Computed values

GGA-PBEsol gives an atomically thin sheet of SnSe2 a VBM depth below vacuum of 5.98 eV.
GGA-PBEsol gives rhombohedral In3AlSb4 [R3m, No. 160] (+3% isotropic strain within the (0001) plane) a strain energy per atom of 16.35 meV/atom and an average in-plane stress (σxx + σyy)/2 (tensile > 0) of 2.520 GPa.
GGA-PBE predicts that wurtzite InP [P63mc, No. 186] (ε_[0001] = +1.5%, uniaxial) has a calculated direct band gap of 0.393 eV. When InP (P63mc) is measured, the band gap is 1.42 eV (nanostructure, 300 K, photoluminescence).
PET-OMat-S (machine-learned potential) gives Cd7ZnS8 [P3m1] (-0.8% biaxial strain in the (11-20) plane) a strain energy per atom of 0.834 meV/atom and an average in-plane stress (σxx + σyy)/2 (tensile > 0) of -0.641 GPa.
GGA-PBEsol gives tetragonal Co3Pt2Si10 [I4/mmm, No. 139] a V/N of 13.7 A^3/atom.
MACE-MPA-0 (machine-learned potential) predicts that hexagonal CrSn2 [P6422, No. 181] (remark: not the ground state) has a V/N of 22.0 A^3/atom. As measured, CrSn2 (Fddd) has a volume of 19.60 Å³/atom (diffraction).
GGA-PBEsol predicts that InGa4As2Sb3 [R3m] (+3% biaxial strain in the (0001) plane) has a relative change in the (0001) interplanar spacing of -1.477 %.
PET-MAD-S 1.6 (machine-learned potential) gives InBeN [P21/c] (remark: without LO-TO splitting) a highest phonon wavenumber at q = 0 (without LO–TO splitting) of 1066 1/cm.
GGA-PBEsol predicts that monoclinic BaSrGa2As2 [Pm, No. 6] has a V/N of 26.7 A^3/atom.
GW (G0W0@LDA) predicts that 3C-SiC [F-43m] has a calculated electronic band gap of 2.28 eV. Experiment gives it a band gap of 2.23 eV (3C, 300 K).
GGA-PBE predicts that an atomically thin sheet of Mo3Se5S (biaxial in-plane strain ε = +1.5%) (remark: doubtful) has an electron affinity (EA) of 4.26 eV.
LDA gives AlYO3 [P3m1] a V/N of 11.4 A^3/atom. Experimentally, AlYO3 (P63/mmc) has a volume of 12.34 Å³/atom (diffraction).
GGA-PBE gives orthorhombic WMoSiN [Pmm2, No. 25] a mean density of states in a window of roughly ±0.2 eV centred on EF of 0.421 states/eV per atom and an average vF of 3.692 10⁵ m/s.
GGA-PBEsol gives BaSrTi2O6 [P4/mmm] (+0.5% uniaxial strain along [001]) (remark: doubtful) a hole effective mass mh* harmonically averaged over directions of 1.151 m0.
PBE0 predicts that trigonal Hf2ZrSe6 [P-3m1, No. 164] (+2.4% isotropic strain within the (0001) plane) has a calculated direct band gap of 2.250 eV.
GGA-PBEsol predicts that BaHgF2Cl2 [R-3m] has a conduction-band effective mass of 0.83 m0.
WC gives Hf4ZrO10 [C2/m] (at 10 GPa) a V/N of 10.3 A^3/atom.
GGA-PBEsol gives rhombohedral Ga3ScO6 [R3, No. 146] a conduction-band effective mass of 0.30 m0.
GGA-PBE gives CaPbTi2O6 [Pmm2] a ρ_calc of 5.370 g cm⁻³, a mean distance to the closest neighbouring atom of 1.973 angstrom, a lattice parameter along the a axis of 3.750 angstrom, a b-axis lattice constant of 7.623 angstrom, a lattice parameter c of 4.748 angstrom and an average distance from the Ca site to its 8 nearest neighbors of 2.529 angstrom.
GGA-PBEsol predicts that Zr3Cu [Pm-3m] has a V/N of 19.2 A^3/atom.
RPBE predicts that a sheet of BiSbTe3 (remark: without LO-TO splitting) has a highest phonon wavenumber at q = 0 (without LO–TO splitting) of 162 1/cm.
GGA-PBE predicts that hexagonal Si [P63/mmc, No. 194] has a lowest zone-center optical phonon frequency (negative if imaginary) of -115.2 1/cm.
GGA-PBEsol predicts that A-La2O3 ((0001) in-plane biaxial strain of +3%, no out-of-plane cell relaxation) has a lowest zone-center optical phonon frequency (negative if imaginary) of 96.01 1/cm, a ⟨ε∞⟩ of 4.837, a zero-frequency electronic refractive index (directional average) of 2.199 and a signed birefringence (nε − nω) of 0.001. As measured, unstrained La2O3 (P-3m1) has an electronic permittivity of 4 (refractive index squared) and a refractive index of 2.03 (at 589 nm, only one index listed).
GGA-PBEsol gives monoclinic TiSiO4 [P2, No. 3] (uniaxially strained by -3.6% along [010], zero transverse strain) (remark: doubtful) a hole effective mass mh* harmonically averaged over directions of 2.237 m0.